Calculated properties

Within PBE0, trigonal AlScYN3 (P3m1) is found to have a theoretical band-gap energy of 2.08 eV.
monoclinic ordered Cd0.5Zn0.5O (Cm) (starting from monoclinic Cm structure 2) was studied in WC (remark: doubtful: the gap is so narrow that the bands may be crossed or inverted), where its theoretical band-gap energy equals 0.10 eV.
Within DFT-PBEsol, orthorhombic TaTiGe2 (Pmm2) ((100) plane strained biaxially by -1%) is found to have a theoretical band-gap energy of 0.00 eV.
Within PW91, TaTi3Si4 (Pmmm) is found to have a theoretical band-gap energy of 0.00 eV.
Within DFT-r2SCAN, monoclinic yttrium orthoscandate (YScO3) (P2/m) (keeping the LaScO3 lattice) is found to have a theoretical band-gap energy of 3.59 eV. As measured, YScO3 (amorphous) has a band gap of 6.0 eV (film).
Within GFN1-xTB (tight binding), monoclinic MoWS2Se2 (Pm) is found to have a theoretical band-gap energy of 1.04 eV. In experiments on MoWS2Se2 (alloy, P63/mmc), the optical gap is 1.74 eV (nanostructure, UV-Vis absorbance).
Within DFT (LDA), hexagonal MoSeTe (P-6m2) ((0001) plane strained biaxially by +1.5%) is found to have a theoretical band-gap energy of 0.42 eV.
Zn2SSe (P-4m2) (+2% biaxial strain in the (001) plane) was studied in HSE06@PBE, where its theoretical band-gap energy equals 2.40 eV.
ScInN2 (P3m1) (-3% biaxial strain in the (0001) plane) was studied in HSEsol, where its theoretical band-gap energy equals 2.44 eV.
orthorhombic SnSi5 (Imm2) ((001) plane strained biaxially by -1%) was studied in HSE06@PBE, where its theoretical band-gap energy equals 0.76 eV.
rhombohedral VNbTi2N4 (R3m) ((10-10) plane strained biaxially by -3%) was studied in BLYP, where its theoretical band-gap energy equals 0.00 eV.
Within DFT-PBE, Ta2NbBiO10 (Pm) (on the lattice of Ta2NbVO10) is found to have a theoretical band-gap energy of 0.36 eV.
Within PBE0, Na2MgSe2 (Ibam) (+2.4% uniaxial strain along [001]) is found to have a theoretical band-gap energy of 3.77 eV.
rhombohedral SnMn2NiO6 (R3) ((0001)-plane biaxial strain: +3%, cell clamped out of plane) was studied in HSE03, where its theoretical band-gap energy equals 0.52 eV.
Within DFT-HSE06, a 2D form of Bi2MnS4 is found to have a theoretical band-gap energy of 1.86 eV.
Within WC, MgGeN2 (P3m1) (+3% uniaxial strain along [0001], other dimensions held) is found to have a theoretical band-gap energy of 0.18 eV. In experiments on MgGeN2 (Pna21), the band gap is 4.28 eV (film, optical transmittance).